First-principles data

NbRh in Pmma / r²SCAN / magnetic moment 0.00 μB per atom
RbLiCl2 in Cmcm / HSE06 / computed band gap 6.61 eV
CsKTeSe2 in No. 36 / r²SCAN / computed band gap 1.22 eV
CrSCl in No. 109 / r²SCAN+rVV10 / maximum eigenvalue of the hole effective-mass tensor 9.92 m0 / energy separation between the highest and second-highest valence bands at the VBM k-point 0.12 eV / minimum energy separation to the next conduction band for states near the CBM 0.00 eV / smallest energy separation to the next band among states near the valence band maximum 0.00 eV
TiNb3 in No. 63 / r²SCAN / average volume per atom 17.8 Å³ per atom
KAsS2 in No. 9 / r²SCAN / magnetic moment 0.00 μB per atom
Rh3InSnSb in P-6 / r²SCAN / computed band gap 0.00 eV
RbHClF in No. 31 / G0W0 from r²SCAN / minimum over k of Ec(k) − Ev(k) in r2SCAN-based G0W0 9.06 eV / minimum direct gap minus fundamental gap from G0W0 on top of r2SCAN 0.02 eV
HfZrSeS5 in No. 6 / r²SCAN+rVV10 / mass density 4.99 g/cm3 / cohesive energy of the solid 5.23 eV atom⁻¹
HfZr2N3 in No. 166 / r²SCAN / E_form -1.93 eV atom⁻¹
Sr3CaF8 in Pm-3m / r²SCAN (remark: without LO-TO splitting) / highest Γ-point phonon frequency 370 1/cm
LiLaOTe in No. 129 / r²SCAN / magnetic moment 0.00 μB per atom
α-ThC2 in No. 15 / r²SCAN / maximum zone-center phonon frequency without the nonanalytic correction 1552 1/cm / frequency of the lowest-lying optical mode 82 1/cm / RMS phonon frequency 587 1/cm
RbLuF4 in No. 62 / r²SCAN / E_form -3.90 eV atom⁻¹
fluorite-type BaCl2, temperature: 300 / Boltzmann equation in PET-MAD, on a structure that the potential relaxed and DFT didn't / Tr(κL)/3 at 300 K (BTE, ML interatomic potential) 3.30 W/m-K / maximum directional lattice thermal conductivity κ_lat at T = 300 K (BTE with MLIP force constants) 3.30 W/m-K / lowest directional lattice thermal conductivity at 300 K from the Boltzmann transport equation with a machine-learning interatomic potential 3.30 W/m-K / ratio of maximum to minimum directional lattice thermal conductivity at 300 K from the Boltzmann transport equation with a machine learning interatomic potential 1.00 / Tr(κL)/3 of the isotope-pure crystal at 300 K from the phonon Boltzmann equation with an ML interatomic potential 3.33 W/m-K / mean frequency-normalised phonon linewidth at 300 K from MLIP-based Boltzmann transport 3.2 %
CsCl-type YRh / r²SCAN / smallest principal plasma frequency ħω_p 4.71 eV / solar absorptance of a flat surface 40 % / plasmonic quality factor −ε1/ε2 at 633 nm 0.55 / reflectivity at 633 nm 55 % / visible light transmittance of a film 10 nm thick 48 %
Pb3(CN2)S2 in No. 12 / r²SCAN+rVV10 / computed band gap 1.77 eV
ThBeGe in P-6m2 / r²SCAN / mass density 8.84 g/cm3 / decomposition energy (negative if stable) 9 meV/atom / cohesive energy of the solid 5.24 eV atom⁻¹ / DOS at the Fermi level 0.16 per eV per atom
InSBr in No. 160 / optB86b-vdW / average volume per atom 26.5 Å³ per atom
WReC in P3m1 / r²SCAN / average volume per atom 12.1 Å³ per atom
KNbO2F2 in No. 36 / HSE06 / computed minimum direct band gap 4.44 eV
KZnP in No. 187 / r²SCAN+rVV10 / E_form -0.57 eV atom⁻¹
RbTlO2 in No. 166, carriers: electrons / PBEsol, with HSE06's band energies / acoustic phonon contribution to electron resistivity (to the nearest 5%) 0.0 % / HSE06 electron DOS effective mass 0.30 m0
Cs2ZrF6 in P-3m1 / r²SCAN / average volume per atom 19.6 Å³ per atom [experiment: volume 19.81 Å³/atom (diffraction)]